According to DFT-PBEsol, Zr2Nb2VN5 (P3m1) (lattice parameters set to Ta2Nb2VN5 values) has a resistivity from phonons at 300 K (in the basal plane) of 19.06 μΩ cm, a resistivity from phonons at 300 K (along c) of 109.9 μΩ cm, an electron-phonon coupling constant λ of 0.285 and an electrons' mean free path at 300 K of 8.798 nm.
According to DFT (r2SCAN), BaMg2Cu (R3m) (lattice parameters set to BaMg2Au values) has a resistivity from phonons at 300 K (in the basal plane) of 23.77 μΩ cm, a resistivity from phonons at 300 K (along c) of 61.01 μΩ cm, an electron-phonon coupling constant λ of 0.475 and an electrons' mean free path at 300 K of 5.706 nm.
At the DFT-PBEsol level, In2NiCu (P4/mmm) (on the lattice of Mg2NiCu) shows a resistivity from phonons at 300 K (in the basal plane) of 6.758 μΩ cm, a resistivity from phonons at 300 K (along c) of 6.861 μΩ cm, an electron-phonon coupling constant λ of 0.272 and an electrons' mean free path at 300 K of 19.36 nm.
According to DFT-PBEsol, V2CGe (P6_3/mmc) (external pressure of 9 GPa) has a resistivity from phonons at 300 K (in the basal plane) of 18.82 μΩ cm, a resistivity from phonons at 300 K (along c) of 23.69 μΩ cm, an electron-phonon coupling constant λ of 0.416 and an electrons' mean free path at 300 K of 5.438 nm. Experiment gives V2CGe (P63/mmc) at ambient pressure a resistivity of 21 μΩ cm (295 K) and a resistivity of 36 μΩ cm (300 K).
According to DFT (r2SCAN), LaNi2As2 (P-3m1) has a resistivity from phonons at 300 K (in the basal plane) of 24.16 μΩ cm, a resistivity from phonons at 300 K (along c) of 28.87 μΩ cm, an electron-phonon coupling constant λ of 0.357 and an electrons' mean free path at 300 K of 6.387 nm.
At the DFT (r2SCAN) level, SrPt2ZnAl (I-4m2) shows a resistivity from phonons at 300 K (in the basal plane) of 10.91 μΩ cm, a resistivity from phonons at 300 K (along c) of 12.18 μΩ cm, an electron-phonon coupling constant λ of 0.320 and an electrons' mean free path at 300 K of 12.30 nm.
At the DFT (r2SCAN) level, CaNiGeSi2 (I4mm) shows a resistivity from phonons at 300 K (in the basal plane) of 20.68 μΩ cm, a resistivity from phonons at 300 K (along c) of 32.32 μΩ cm, an electron-phonon coupling constant λ of 0.435 and an electrons' mean free path at 300 K of 7.617 nm.
According to DFT (r2SCAN), ScCo2Si2 (I4/mmm) has a resistivity from phonons at 300 K (in the basal plane) of 18.92 μΩ cm, a resistivity from phonons at 300 K (along c) of 9.098 μΩ cm, an electron-phonon coupling constant λ of 0.201 and an electrons' mean free path at 300 K of 11.03 nm.
According to DFT-PBEsol, molybdenum mononitride (MoN) (R3m) has a resistivity from phonons at 300 K (in the basal plane) of 13.41 μΩ cm, a resistivity from phonons at 300 K (along c) of 108.7 μΩ cm, an electron-phonon coupling constant λ of 0.787 and an electrons' mean free path at 300 K of 3.951 nm.
According to DFT (r2SCAN), Au3Al (R-3m) has a resistivity from phonons at 300 K (in the basal plane) of 15.00 μΩ cm, a resistivity from phonons at 300 K (along c) of 18.70 μΩ cm, an electron-phonon coupling constant λ of 0.474 and an electrons' mean free path at 300 K of 10.92 nm.
At the DFT (r2SCAN) level, Zr5MoSi4 (P4/m) shows a resistivity from phonons at 300 K (in the basal plane) of 19.02 μΩ cm, a resistivity from phonons at 300 K (along c) of 24.97 μΩ cm, an electron-phonon coupling constant λ of 0.211 and an electrons' mean free path at 300 K of 9.950 nm.
According to DFT (r2SCAN), Au5Cu (P-62m) has a resistivity from phonons at 300 K (in the basal plane) of 4.316 μΩ cm, a resistivity from phonons at 300 K (along c) of 4.928 μΩ cm, an electron-phonon coupling constant λ of 0.270 and an electrons' mean free path at 300 K of 20.73 nm.
According to DFT-PBEsol, MoNi2Cu (P4/mmm) (lattice parameters set to MoPt2Cu values) has a resistivity from phonons at 300 K (in the basal plane) of 19.46 μΩ cm, a resistivity from phonons at 300 K (along c) of 19.18 μΩ cm, an electron-phonon coupling constant λ of 0.358 and an electrons' mean free path at 300 K of 5.793 nm.
According to DFT (r2SCAN), LaAuZnGa2 (I-4m2) (lattice parameters set to LaCuZnGa2 values) has a resistivity from phonons at 300 K (in the basal plane) of 15.47 μΩ cm, a resistivity from phonons at 300 K (along c) of 12.29 μΩ cm, an electron-phonon coupling constant λ of 0.387 and an electrons' mean free path at 300 K of 9.937 nm.
According to DFT-PBEsol, TiNbGe (P-62m) (remark: doubtful) has a resistivity from phonons at 300 K (in the basal plane) of 101.9 μΩ cm, a resistivity from phonons at 300 K (along c) of 164.3 μΩ cm, an electron-phonon coupling constant λ of 0.392 and an electrons' mean free path at 300 K of 2.566 nm.
According to DFT-PBEsol, Ba2Sr2Zn (P4/mmm) (remark: doubtful) has a resistivity from phonons at 300 K (in the basal plane) of 110.6 μΩ cm, a resistivity from phonons at 300 K (along c) of 96.04 μΩ cm, an electron-phonon coupling constant λ of 0.401 and an electrons' mean free path at 300 K of 3.244 nm.
At the DFT (r2SCAN) level, LaPt2Sn (R-3m) (lattice parameters set to LaPt2Ga values) shows a resistivity from phonons at 300 K (in the basal plane) of 15.79 μΩ cm, a resistivity from phonons at 300 K (along c) of 44.92 μΩ cm, an electron-phonon coupling constant λ of 0.600 and an electrons' mean free path at 300 K of 6.127 nm.
At the DFT (r2SCAN) level, ScAg2In4 (P4/mmm) shows a resistivity from phonons at 300 K (in the basal plane) of 16.07 μΩ cm, a resistivity from phonons at 300 K (along c) of 19.02 μΩ cm, an electron-phonon coupling constant λ of 0.366 and an electrons' mean free path at 300 K of 10.58 nm.
At the DFT-PBEsol level, TaAgPtPd (I-4m2) (on the lattice of TaRhPtPd) shows a resistivity from phonons at 300 K (in the basal plane) of 38.93 μΩ cm, a resistivity from phonons at 300 K (along c) of 88.59 μΩ cm, an electron-phonon coupling constant λ of 0.687 and an electrons' mean free path at 300 K of 4.138 nm.
According to DFT (r2SCAN), YPd2As2 (P-3m1) has a resistivity from phonons at 300 K (in the basal plane) of 28.29 μΩ cm, a resistivity from phonons at 300 K (along c) of 29.60 μΩ cm, an electron-phonon coupling constant λ of 0.482 and an electrons' mean free path at 300 K of 5.626 nm.
At the DFT (r2SCAN) level, ZnLaPtAu (R3m) (lattice parameters set to MgLaPtAu values) shows a resistivity from phonons at 300 K (in the basal plane) of 18.84 μΩ cm, a resistivity from phonons at 300 K (along c) of 41.95 μΩ cm, an electron-phonon coupling constant λ of 0.446 and an electrons' mean free path at 300 K of 6.938 nm.
At the DFT (r2SCAN) level, SrMg2InGe (I4mm) shows a resistivity from phonons at 300 K (in the basal plane) of 12.89 μΩ cm, a resistivity from phonons at 300 K (along c) of 38.09 μΩ cm, an electron-phonon coupling constant λ of 0.230 and an electrons' mean free path at 300 K of 15.69 nm.
At the DFT (r2SCAN) level, Y2ScAg (P4mm) (lattice parameters set to Y2ScZn values) shows a resistivity from phonons at 300 K (in the basal plane) of 72.11 μΩ cm, a resistivity from phonons at 300 K (along c) of 190.9 μΩ cm, an electron-phonon coupling constant λ of 0.777 and an electrons' mean free path at 300 K of 1.657 nm.
At the DFT (r2SCAN) level, Ba2CuZnAl2 (P-6m2) shows a resistivity from phonons at 300 K (in the basal plane) of 36.95 μΩ cm, an electron-phonon coupling constant λ of 0.799 and an electrons' mean free path at 300 K of 2.872 nm.
At the DFT (r2SCAN) level, RuRh2Pt (P4/mmm) shows a resistivity from phonons at 300 K (in the basal plane) of 7.685 μΩ cm, a resistivity from phonons at 300 K (along c) of 10.43 μΩ cm, an electron-phonon coupling constant λ of 0.449 and an electrons' mean free path at 300 K of 7.325 nm.
At the DFT-PBEsol level, ZrTiLiIn (P4mm) (remark: doubtful) shows a resistivity from phonons at 300 K (in the basal plane) of 40.04 μΩ cm, a resistivity from phonons at 300 K (along c) of 37.63 μΩ cm, an electron-phonon coupling constant λ of 0.128 and an electrons' mean free path at 300 K of 9.921 nm.
According to DFT (r2SCAN), V6CN2 (P312) (lattice parameters set to Ta6CN2 values) (remark: doubtful) has a resistivity from phonons at 300 K (in the basal plane) of 266.6 μΩ cm, a resistivity from phonons at 300 K (along c) of 128.0 μΩ cm, an electron-phonon coupling constant λ of 1.219 and an electrons' mean free path at 300 K of 0.903 nm.
According to DFT-PBEsol, HfPd5Zn (P4/mmm) (lattice parameters set to NbPd5Zn values) has a resistivity from phonons at 300 K (in the basal plane) of 10.40 μΩ cm, a resistivity from phonons at 300 K (along c) of 12.87 μΩ cm, an electron-phonon coupling constant λ of 0.212 and an electrons' mean free path at 300 K of 14.93 nm.
According to DFT (r2SCAN), BaRhGeSi2 (I4mm) has a resistivity from phonons at 300 K (in the basal plane) of 37.25 μΩ cm, a resistivity from phonons at 300 K (along c) of 38.18 μΩ cm, an electron-phonon coupling constant λ of 0.571 and an electrons' mean free path at 300 K of 6.172 nm.
At the DFT-PBEsol level, Ti2VSn (P4/mmm) (lattice parameters set to Ti2TaSn values) shows a resistivity from phonons at 300 K (in the basal plane) of 64.51 μΩ cm, a resistivity from phonons at 300 K (along c) of 66.39 μΩ cm, an electron-phonon coupling constant λ of 0.698 and an electrons' mean free path at 300 K of 2.326 nm.
At the DFT (r2SCAN) level, Ta2VRh (P4/mmm) shows a resistivity from phonons at 300 K (in the basal plane) of 27.91 μΩ cm, a resistivity from phonons at 300 K (along c) of 48.65 μΩ cm, an electron-phonon coupling constant λ of 0.610 and an electrons' mean free path at 300 K of 3.536 nm.
According to DFT (r2SCAN), WCu2Ag (P4/mmm) has a resistivity from phonons at 300 K (in the basal plane) of 9.559 μΩ cm, a resistivity from phonons at 300 K (along c) of 19.93 μΩ cm, an electron-phonon coupling constant λ of 0.328 and an electrons' mean free path at 300 K of 10.27 nm.